HSE06 run on Te (tellurium) (space group Pm3̄m), under 1.5 GPa finished: V/N = 30.7 A^3/atom [measured: Te (P3121) at ambient pressure: volume = 33.99 Å³/atom (diffraction)]
HSE06 run on HfRh₄Zn₂Si (space group P4/mmm) finished: minimum optical phonon frequency ω_min at the Γ point (imaginary modes negative) = 101.7 cm^-1
PBEsol run on Ba₃ZnAlSn₂ (space group Imm2) finished: heat of formation = -0.53 eV/atom
HSE03 run on Mn₃ZnGe₂ (space group P6/mmm), lattice parameters set to Mn₃SnGe₂ values finished: net magnetization = 1.64 Bohr magnetons per atom
WC run on CdSnTe₂ (space group P4/mmm), lattice parameters set to PbSnTe₂ values finished: D(E) averaged from about 0.2 eV below to about 0.2 eV above EF = 0.275 states/eV per atom, mean magnitude of the group velocity on the Fermi surface = 5.494 10⁵ m/s
PBEsol+SOC run on inverse Heusler Mn₂CoGe, uniaxial [110] strain of +3.6% (remark: doubtful) finished: net magnetization = 0.75 Bohr magnetons per atom [measured: unstrained Mn2CoGe (F-43m): saturation moment per atom = 0.7475 μB (polycrystal, 5 K, SQUID)]
HISS run on KSbF₆ (potassium hexafluoroantimonate) (space group R3̄) finished: V/N = 16.0 A^3/atom
HSE06 run on MgCdHg₂Se₄ (space group R3m), R3m configuration, 30% heteroatomic pairs finished: crystallographic density Dx = 6.202 g/cm3, mean distance to the closest neighbouring atom = 2.634 Å, lattice parameter a = 4.330 Å, c = 84.46 Å